r2SCAN gives hexagonal lanthanum(III) oxide [P-3m1] (-3% biaxial strain in the (11-20) plane) an effective mass of electrons of 1.20 m0. PBE predicts that WVC2 [Pmm2] (-0.75% biaxial strain in the (100) plane) has a longest W bond length in the first coordination shell of 2.177 Å and an out-of-plane strain normal to (100) of 0.305 %. rev-vdW-DF2 predicts that tetragonal AuZr$_{2}$ [I4/mmm] (remark: doubtful: it includes the strain energy of another functional's geometry) has an enthalpy of formation of -0.44 eV per atom. SevenNet-0 (machine-learned potential) predicts that trigonal ordered HgS$_{0.5}$Se$_{0.5}$ [P3m1] (remark: without LO-TO splitting) has a highest phonon wavenumber at q = 0 (without LO–TO splitting) of 222 cm^-1. When CdTe (F-43m) is measured, the volume is 34.01 Å³/atom (diffraction). PBE gives wurtzite CdTe [P63mc] (started as wurtzite) a volume of 36.3 Å³/atom. PBE predicts that orthorhombic AuSn$_{2}$Sb$_{2}$ [Aea2] (+1% biaxial strain in the (001) plane) (remark: doubtful) has a density of states within about 0.2 eV of the Fermi energy of 0.467 states/eV per atom. PBEsol predicts that monoclinic Cr$_{4}$ZrMo$_{3}$N$_{8}$ [Cm] (-2.4% uniaxial strain along [010]) has a density of states within about 0.4 eV of the Fermi energy of 0.543 states/eV per atom, an energy relative to the unstrained structure of 7.964 meV atom⁻¹ and a σ$_{uniaxial}$ (tensile > 0) of -11.51 GPa. In the lab, unstrained NbP (non-centrosymmetric body-centred tetragonal (NbAs type), I41md) shows a highest zone-centre phonon of 389.2 cm⁻¹ (single crystal, 300 K, polarized micro-Raman). PBEsol gives tetragonal niobium monophosphide [I4$_{1}$md] (+1.5% biaxial strain in the (110) plane) (remark: without LO-TO splitting) a highest phonon wavenumber at q = 0 (without LO–TO splitting) of 382 cm^-1.